Computed values

At the PET-OMAD-S+D3(BJ) (machine-learned potential) level, 2H-CuGaO<sub>2</sub> (space group P6<sub>3</sub>/mmc, #194) ((0001) plane strained biaxially by +3%, remaining dimensions unchanged) (remark: without LO-TO splitting) shows a highest Γ-point phonon frequency of 722 cm^-1. Experimentally, unstrained CuGaO2 (rhombohedral delafossite, R-3m) has a highest zone-centre phonon of 729 cm⁻¹ (Raman spectroscopy).